When the Pd_{Sb} defect in Sb2 Se2 Te1 (space group R3̄m) (1 in 14) is calculated with HSE (remark: doubtful: the moment doesn't fit the electron count, so bands are partly filled on this k-mesh), the calculated widest gap near the Fermi level is 0.287 eV, the calculated gap between filled and empty levels is 0.000 eV, the net spin moment of the cell is 1.25 μB and the largest spin moment on one atom is 0.546 μB.
We ran SCAN+rVV10 on the Bi_{Ti} defect in LN-type zinc metatitanate (1 in 8) and found that its calculated widest gap near the Fermi level is 1.542 eV and its calculated gap between filled and empty levels is 0.165 eV. In the lab, undoped ZnTiO3 (R-3) shows a band gap of 3.06 eV.
We ran WC on Te substituting for Sb (next to 4 Al) in GaAl3Sb4 (space group Amm2) (1 in 16) and found that its calculated widest gap near the Fermi level is 0.558 eV and its calculated gap between filled and empty levels is 0.000 eV.
We ran DD-PBE0 on Al3 As1 In1 P3 (space group C2) and found that its calculated widest gap near the Fermi level is 1.588 eV and its calculated gap between filled and empty levels is 1.588 eV.
When the Bi_{Te} defect (site 1 of 3) in magnesium telluride (space group R3m) (1 in 21) is calculated with vdW-DF-C09, the calculated widest gap near the Fermi level is 1.663 eV and the calculated gap between filled and empty levels is 0.059 eV. In experiments on undoped MgTe (phase not stated), the band gap is 3.5 eV (approximate).
We ran r²SCAN on InAl4Sb5 (space group I-4m2) and found that its calculated widest gap near the Fermi level is 1.363 eV and its calculated gap between filled and empty levels is 1.363 eV.
When the S_{Pb}⁰ defect (site 2 of 3) in Cd3 Pb3 S5 Se1 (space group P1) (24-atom cell) is calculated with r²SCAN, the calculated widest gap near the Fermi level is 1.451 eV and the calculated gap between filled and empty levels is 1.451 eV.
When Al5 Ga2 In1 N8 (space group P3m1) is calculated with HSE, the calculated widest gap near the Fermi level is 2.640 eV and the calculated gap between filled and empty levels is 2.640 eV.
When Bi substituting for Sn (site 1 of 2) in BeZnSn2As4 (space group I-4) (1 in 10) is calculated with HSE (remark: doubtful: a hybrid seldom loses a moment, so this one has probably kept a false state from its start), the calculated widest gap near the Fermi level is 0.739 eV, the calculated gap between filled and empty levels is 0.000 eV, the net spin moment of the cell is 0.000 μB and the largest spin moment on one atom is 0.000 μB.
We ran HSE on AgNb3O8 (space group Cm) and found that its calculated widest gap near the Fermi level is 3.591 eV and its calculated gap between filled and empty levels is 3.591 eV.
We ran GGA-PBEsol on Mg substituting for Ag in NaAgO (space group Cmme) (1 in 8) and found that its calculated widest gap near the Fermi level is 0.793 eV and its calculated gap between filled and empty levels is 0.000 eV.
When Br5 K2 Ni1 (space group I4mm) is calculated with HSE, the calculated widest gap near the Fermi level is 0.961 eV, the calculated gap between filled and empty levels is 0.961 eV and the largest spin moment on one atom is 1.099 μB.
We ran RS-DDH on CaB2N4H16 (space group C2/m) and found that its calculated widest gap near the Fermi level is 8.934 eV and its calculated gap between filled and empty levels is 8.934 eV.
When the V_{Li}⁰ defect in Cs1 Li1 O4 Se1 (space group F4̄3m) (56-atom cell) is calculated with CAM-B3LYP, the calculated widest gap near the Fermi level is 6.311 eV, the net spin moment of the cell is 1 μB and the largest spin moment on one atom is 0.132 μB.
We ran AM05 on the Sn_{Mo} defect in scheelite-type barium molybdate(VI) (1 in 8) and found that its calculated widest gap near the Fermi level is 3.654 eV and its calculated gap between filled and empty levels is 0.000 eV. When undoped BaMoO4 (scheelite, I41/a) is measured, the optical gap is 4.5 eV (powder, ball-milled 5 h at 500 rpm, crystallite size 24 nm, UV-Vis absorption).
We ran GGA-PBEsol on Ge substituting for Se (4-fold site) in Bi2Se3O10 (space group C2/c) (1 in 6) and found that its calculated widest gap near the Fermi level is 2.869 eV and its calculated gap between filled and empty levels is 0.224 eV.
When the Se_{S}⁰ defect (site 1 of 2) in Pb6 S2 Se3 Te1 (space group P3m1) (36-atom cell) is calculated with HSEsol, the calculated widest gap near the Fermi level is 0.779 eV and the calculated gap between filled and empty levels is 0.779 eV.
When the Ga_{N} defect in silver tetracyanoborate (space group P4̄3m) (1 in 16) is calculated with GGA-PBEsol (remark: doubtful), the calculated widest gap near the Fermi level is 1.768 eV.
When the Ag_{Ta} defect in wolframite-type gallium orthotantalate (space group P2/c) (1 in 8) is calculated with HISS, the calculated widest gap near the Fermi level is 3.326 eV and the calculated gap between filled and empty levels is 2.670 eV. In the lab, undoped GaTaO4 (P2/c) shows a band gap of 4.61 eV (powder, diffuse reflectance).
When a neutral O vacancy (3-fold site) in ScHf2NbO8 (space group I-4) (24-atom cell) is calculated with r²SCAN (remark: doubtful), the calculated widest gap near the Fermi level is 2.740 eV and the calculated gap between filled and empty levels is 0.471 eV.
When the Ga_{Al}⁰ defect (site 3 of 3) in Al3 As4 Ga3 Sb2 (space group P3m1) (48-atom cell) is calculated with HSE12, the calculated widest gap near the Fermi level is 0.771 eV and the calculated gap between filled and empty levels is 0.771 eV.
We ran HISS on the Co_{Si} defect in dimagnesium silicate (space group Cmc2₁) (1 in 10) and found that its calculated widest gap near the Fermi level is 3.610 eV, its calculated gap between filled and empty levels is 3.610 eV, its net spin moment of the cell is 1 μB and its largest spin moment on one atom is 1.002 μB. As measured, undoped Mg2SiO4 (forsterite, Pnma) has an optical gap of 7.5 eV (single crystal, onset of absorption, possibly excitonic, band gap may be higher, optical transmission).
We ran PBE0 on Zr substituting for Ta (site 2 of 2) in CaTa4O11 (space group P6322) (1 in 8) and found that its calculated widest gap near the Fermi level is 2.939 eV, its calculated gap between filled and empty levels is 2.838 eV, its net spin moment of the cell is 1 μB and its largest spin moment on one atom is 0.445 μB. In experiments on undoped CaTa4O11 (P6322), the band gap is 4.5 eV (optical transmission).
When As4 In2 Mg1 Sn1 (space group I4̄2m) is calculated with HSE, the calculated widest gap near the Fermi level is 0.986 eV and the calculated gap between filled and empty levels is 0.986 eV.
When the Al_{Mg} defect (site 1 of 2) in Cd2 Mg1 O4 Zn1 (space group Cm) (1 in 4) is calculated with HSE, the calculated widest gap near the Fermi level is 1.639 eV and the calculated gap between filled and empty levels is 0.000 eV.
We ran HSE on Sb substituting for Si in BeAg2SiS4 (space group I-4) (1 in 5) and found that its calculated widest gap near the Fermi level is 1.234 eV, its calculated gap between filled and empty levels is 0.700 eV, its net spin moment of the cell is 1 μB and its largest spin moment on one atom is 0.136 μB.
We ran HSE on Ga1 N7 Sc6 (space group C2/m) and found that its calculated widest gap near the Fermi level is 1.260 eV and its calculated gap between filled and empty levels is 1.260 eV.
We ran HSE on Co substituting for Ta (site 1 of 2) in BiTaO4 (space group P-1) (1 in 4) and found that its calculated widest gap near the Fermi level is 1.267 eV, its calculated gap between filled and empty levels is 1.267 eV, its net spin moment of the cell is 2 μB and its largest spin moment on one atom is 0.974 μB. Measurements on undoped BiTaO4 (P-1) find a band gap of 3.06 eV (powder, UV-vis diffuse reflectance).
We ran HSE on Ga12Al9Ge2P19 (space group P3) (far pair) and found that its calculated widest gap near the Fermi level is 1.900 eV and its calculated gap between filled and empty levels is 0.000 eV.
When Se substituting for Ni in wolframite-type NiMoO4 (space group P2/c) (1 in 4) is calculated with HSE (remark: not the ground state; doubtful), the calculated widest gap near the Fermi level is 1.419 eV. When undoped NiMoO4 (P2/c) is measured, the band gap is 1.7 eV (polycrystal, 295 K, optical reflectance edge).
We ran HISS on KNaSn2Cl6 (space group R3) and found that its calculated widest gap near the Fermi level is 4.434 eV and its calculated gap between filled and empty levels is 4.434 eV.
We ran GW (G0W0@PBE) on the W_{Si} defect in chalcopyrite magnesium silicon diphosphide (space group I4̄2d) (1 in 10) and found that its calculated widest gap near the Fermi level is 1.289 eV and its calculated gap between filled and empty levels is 0.403 eV. Experimentally, undoped MgSiP2 (chalcopyrite, I-42d) has a band gap of 2.03 eV (298 K, pseudodirect, E perpendicular to c, photoconductivity).